Simulation summary

Formula  Space group  System  Method  Remark  Calculated direct gap E$_g$,dir [eV]  expt.
hexagonal BN  -  (0001) in-plane biaxial strain of +1%, no out-of-plane cell relaxation  HSE06@PBE  -  4.717  BN (hexagonal layered, P63/mmc): smallest direct gap 6.36 eV (film, 300 K, photocurrent excitation spectroscopy)
cadmium zinc selenide (CdZn$_2$Se$_3$)  P6$_3$mc  -  mBJ  -  2.264  -
strontium calcium zirconium oxide (SrCaZr$_2$O$_6$)  I$\bar{4}$2m  -  HSE06@PBE  -  5.665  -
magnesium mercury zinc telluride (MgHg$_2$ZnTe$_4$)  Pmm2  constrained to the CdHg$_2$ZnTe$_4$ lattice  DFT (PBEsol)  -  0.273  -
Al$_8$P$_3$As$_2$Sb$_3$  P3m1  constrained to the Ga$_8$P$_3$As$_2$Sb$_3$ lattice  revPBE  doubtful: the gap is so narrow that the bands may be crossed or inverted  0.129  -
Al$_2$InP$_2$As  P3m1  under +2.25% shear between [1$\bar{1}$00] and [11$\bar{2}$0]  HSEsol  -  1.565  -
magnesium osmium hydride (Mg$_2$OsH$_6$)  Fm$\bar{3}$m  -  DFT (PBE)  -  3.367  -
wurtzite BAs  P6$_3$mc  (0001) in-plane biaxial strain of +2.4%, no out-of-plane cell relaxation  r2SCAN meta-GGA  -  1.876  unstrained BAs (F-43m): smallest direct gap 4.12 eV (298 K, ellipsometry)
AlBN$_2$  P$\bar{6}$m2  -  HSEsol  -  3.661  -
ScInN2  P3m1  -  DFT (PBEsol)  -  1.440  -
ZrSiO$_4$  Cmmm  -  rev-vdW-DF2  -  1.413  -
Hf2ZrS6  P-3m1  -  HSE06@PBE  -  2.600  -
ordered In$_{0.5}$Al$_{0.5}$P  P3m1  biaxially strained by -0.5% in the (0001) plane  HSE06@PBE  -  2.048  In0.5Al0.5P (alloy, F-43m): smallest direct gap 2.61 eV (film, 6e+17 carriers per cm³, p-type cladding layer in laser structure, photoreflectance)
cubic perovskite ZrBaO$_3$  -  -  PW91  -  3.428  smallest direct gap 4.86 eV (cubic perovskite, UV-visible transmittance)
Ba2HfZrO6  P4/mmm  -  HSE06@PBE  -  5.271  -
Sr$_2$SbPO$_6$  Fm$\bar{3}$m  -  PBE0@PBE  -  5.057  -
GaAl2NP2  I-4m2  -  HSE06 hybrid DFT  -  1.140  -
MgCd3O4  P-43m  -  HSE06@PBE  -  1.716  -
zinc telluride (ZnTe)  -  biaxially strained by +0.75% in the (001) plane  GW (G0W0 from PBE)  -  1.869  unstrained ZnTe (zinc blende, F-43m): band gap 2.25 eV
cesium aluminum niobium bromide (Cs$_4$AlNbBr$_{12}$)  R$\bar{3}$m  -  DFT (PBE)  -  0.289  -
HfSnO4  Cmmm  at 7.5 GPa  GW (G0W0 from PBE)  -  4.291  -
gallium telluride (Ga$_7$Te$_{10}$)  R32  at p = 2 GPa  HSE06@PBE  -  1.602  -
magnesium tin nitride (MgSnN$_2$)  R3m  -  HSE06 hybrid DFT  -  0.733  MgSnN2 (alloy, Fm-3m): band gap 2.3 eV
LaZnSbO  P4/nmm  -  B3LYP  -  0.966  -
mercury chromium oxide (Hg$_2$CrO$_4$)  C2/c  -  MS2  -  1.083  -
PbPSe$_3$  P2$_1$/c  -  DFT (PBEsol)  doubtful: the k-points may have missed a band edge, or a crossing of bands  1.765  -
ZnSiN2  R3m  +1.5% biaxial strain in the (0001) plane  PBE0@PBE  -  2.593  -
In2AlGaP3As  Pmm2  at 1 GPa  HSE06@PBE  -  1.639  -
SrLa2ZrO6  P21/c  on the lattice of BaLa2ZrO6  DFT (PBE)  -  2.711  -
ZnBiSbTe4  -  sheet  DFT-LDA  -  0.772  -
YInN2  R-3m  -  PBE0@PBE  -  3.689  -
Sc3GaN4  R-3m  +2.25% uniaxial strain along [11-20]  revPBE  -  1.165  -